First-principles data

compound & space group & method & result & observed \\
\hline
ullmannite-type IrBiSe & - & DFT-r2SCAN & density ρ 12.49 g/cm3; average nearest-neighbor distance 2.610 Å; lattice parameter a 6.345 Å; Se-site bond length averaged over the 4 nearest neighbours 2.612 Å & density 12.82 g/cm³ (pyrite type, 298 K, ordered, X-ray density), a = 6.29 Å \\
triclinic Mo1 O6 Sr2 W1 & P$\bar{1}$ & DFT-r2SCAN & density ρ 7.263 g/cm3; average nearest-neighbor distance 2.132 Å; lattice parameter a 5.624 Å; lattice parameter b 5.624 Å; cell parameter along the c axis 5.625 Å; Mo–neighbour distance averaged over the 6 closest atoms 2.017 Å & - \\
tetragonal As4 Ge1 Mg2 Si1 & I$\bar{4}$ & DFT-r2SCAN & density ρ 3.880 g/cm3; average nearest-neighbor distance 2.433 Å; lattice parameter a 5.939 Å; cell parameter along the c axis 10.90 Å; Ge-site bond length averaged over the 4 nearest neighbours 2.439 Å & - \\
rhombohedral Cr1 Zn3 Zr2 & R$\bar{3}$m & DFT-PBEsol & density ρ 7.516 g/cm3; average nearest-neighbor distance 2.689 Å; lattice parameter a 5.072 Å; cell parameter along the c axis 12.81 Å; Cr-site bond length averaged over the 6 nearest neighbours 2.589 Å & - \\